First-principles data

According to DFT (PBE), Nb4NiSi (P4/mcc) has a density of states within about 0.4 eV of the Fermi level of 0.895 states/eV per atom. At the DFT (PBEsol) level, HfSn$_{2}$SiO$_{8}$ (Cmmm, orthorhombic) (+3% biaxial strain in the (001) plane, other dimensions held) (remark: without LO-TO splitting) shows a highest zone-center phonon frequency of 728 cm⁻¹. At the DFT (PBE) level, Mg$_{3}$STe$_{2}$ (I-4m2, tetragonal) shows an elastic constant C33 of 45.62 GPa, an elastic constant C44 of 19.07 GPa, a Poisson's ratio (Hill average) of 0.342, a longitudinal speed of sound in a polycrystal of 4.203 km/s, a transverse speed of sound in a polycrystal of 2.060 km/s and an elastic Debye temperature of 221.3 K. At the r2SCAN meta-GGA level, YInAl$_{6}$O$_{12}$ (P1, triclinic) shows a calculated smallest direct gap of 4.579 eV. At the PBE+D3(BJ) level, 2H-tungsten(IV) selenide shows a lowest optical phonon at the zone centre (negative if imaginary) of 26.56 cm⁻¹. According to PBE+U, EuNi$_{5}$P$_{3}$ (Cmcm, orthorhombic) has a largest spin moment on one atom of 6.680 μB. According to DFT (PBE), NiCuAl$_{2}$ (P4/mmm, tetragonal) (remark: without LO-TO splitting) has a highest zone-center phonon frequency of 342 cm⁻¹. At the WC level, Nb (Fm-3m) shows a density of states at the Fermi level of 1.468 states/eV per atom and a mean Fermi velocity of 5.236 10⁵ m/s. According to MACE-MPA-0+D3(BJ) (machine-learned potential), ordered HfSn$_{0.5}$Si$_{0.5}$O$_{4}$ (I-4m2, tetragonal) (remark: without LO-TO splitting) has a highest zone-center phonon frequency of 934 cm⁻¹. At the MACE-MPA-0+D3(BJ) (machine-learned potential) level, Hf$_{3}$SiO$_{8}$ (P-43m, cubic) shows a bulk modulus of 246 GPa. In the lab, AgCrSe2 (R3m) shows an ordered moment of 2.7 μB (for Cr, neutron diffraction). According to DFT (PBE), silver chromium diselenide (AgCrSe$_{2}$) (R3m, rhombohedral) has a largest spin moment on one atom of 2.799 μB. At the DFT (PBE) level, ordered Sb$_{2}$Te$_{0.5}$Se$_{0.5}$ (P-3m1, trigonal) shows a volume of 30.8 Å³ per atom. According to PET-MAD-S 1.6 (machine-learned potential), LiAlPF (P6$_{3}$mc, hexagonal) has a lowest optical phonon at the zone centre (negative if imaginary) of -152.3 cm⁻¹. According to DFT (PBE), Ta$_{3}$Ru$_{2}$Rh$_{2}$Co$_{5}$ (Pmm2, orthorhombic) (-3% biaxial strain in the (001) plane) has a lattice constant a of 3.651 Å, a lattice constant b of 3.657 Å, a lattice constant c of 11.61 Å, a density of 13.34 g/cm³, a mean distance to the nearest neighbour of 2.584 Å and a shortest distance from Rh to its first shell of neighbours of 2.584 Å. When unstrained Sc3CoC4 (Immm) is measured, the band gap is 0 eV (a metal, no gap). According to DFT-LDA, Sc$_{3}$CoC$_{4}$ (Immm, orthorhombic) (-1% uniaxial strain along [100]) has a calculated band gap of 0.00 eV. According to GW (G₀W₀@PBE), cubic perovskite YAlO3 (Pm-3m) (at 15 GPa) has a calculated smallest direct gap of 5.378 eV. At the DFT (PBE) level, SbFeNi$_{2}$O$_{6}$ (R3, rhombohedral) (+2% biaxial strain in the (0001) plane) (remark: doubtful) shows a net magnetic moment of 0.50 μB per atom. At the DFT (PBEsol) level, La3FeAl2O9 (Cmmm) shows a lattice constant a of 5.346 Å, a lattice constant b of 16.04 Å, a lattice constant c of 3.754 Å, a density of 6.916 g/cm³ and a mean distance to the nearest neighbour of 2.034 Å. According to DFT-LDA, FeRhPtAl (Pmmm, orthorhombic) (remark: doubtful: it includes the strain energy of another functional's geometry) has a formation energy of -0.51 eV per atom. Experiment gives unstrained Ti3Au (Pm-3n) a volume of 16.54 Å³/atom (diffraction). According to r2SCAN meta-GGA, A15 Ti$_{3}$Au (+2% biaxial strain in the (001) plane) has a volume of 16.9 Å³ per atom. According to DFT (PBEsol), WTi$_{3}$C$_{4}$ (R-3m, rhombohedral) (+0.8% biaxial strain in the (10-10) plane) has a lattice constant c of 30.16 Å, a density of 7.723 g/cm³, a mean distance to the nearest neighbour of 2.148 Å, a shortest distance from W to its first shell of neighbours of 2.157 Å, a longest distance from W to its first shell of neighbours of 2.166 Å and a strain normal to the (10-10) plane of -0.443 %. At the rSCAN level, RbAgO (I4/mmm, tetragonal) (-0.5% biaxial strain in the (001) plane) shows a calculated smallest direct gap of 1.879 eV. In experiments on Cd0.5Zn0.5S0.5Se0.5 (wurtzite, P63mc), the band gap is 2.45 eV (film, 300 K, optical transmission). At the PW91 level, ordered Cd$_{0.5}$Zn$_{0.5}$S$_{0.5}$Se$_{0.5}$ (P3m1, trigonal) (at 4 GPa) shows a calculated smallest direct gap of 0.764 eV. According to PET-OMAD-S (machine-learned potential), ordered Al$_{2}$BiAs$_{0.5}$Sb$_{0.5}$ (P-42m, tetragonal) has an elastic constant C44 of 31.47 GPa, a Poisson's ratio (Hill average) of 0.281, a longitudinal speed of sound in a polycrystal of 3.952 km/s, a transverse speed of sound in a polycrystal of 2.181 km/s and an elastic Debye temperature of 236.1 K. At the DFT (PBEsol) level, CeB$_{3}$C$_{3}$ (R3m, rhombohedral) (-3% biaxial strain in the (0001) plane) shows a volume of 9.1 Å³ per atom. At the DFT (PBE) level, an isolated sheet of CuNi$_{2}$I$_{6}$ shows a work function of 5.39 eV. As measured, LaScO3 (Pnma) has a band gap of 6.0 eV (onset of optical conductivity). According to HSEsol, lanthanum scandium oxide (LaScO$_{3}$) (P3m1, trigonal) has a calculated smallest direct gap of 5.344 eV. In experiments on Bi2Te3 (R-3m), the volume is 33.87 Å³/atom (diffraction). According to PBE+D3, dibismuth tritelluride (Bi$_{2}$Te$_{3}$) (R-3m, rhombohedral) has a volume of 34.7 Å³ per atom. According to AM05, Si$_{4}$C$_{3}$Ge (Amm2, orthorhombic) (+2.4% uniaxial strain along [010], other dimensions held) has a density of states within about 0.2 eV of the Fermi level of 0.104 states/eV per atom. At the TASK level, GaAl2P3 (I-4m2) shows a calculated smallest direct gap of 2.692 eV. According to r2SCAN+rVV10, Ni2Bi2S3Se3 (R3) has a density of states within about 0.2 eV of the Fermi level of 0.648 states/eV per atom. At the DFT (PBE) level, PtAg3CuAl3 (P4mm) shows a volume of 15.9 Å³ per atom.